Compound, Space group, System, Method, Volume [Å³ per atom], experiment
AlIn2P2As, Cm, +2% [010] uniaxial strain, PET-MAD-S 1.6+D3(BJ) (machine-learned potential), 24.5, -
hexagonal ZnS, -, +1.2% equibiaxial strain in (0001), MACE-MPA-0 (machine-learned potential), 20.6, unstrained ZnS (P63mc): volume 19.81 Å³/atom (diffraction)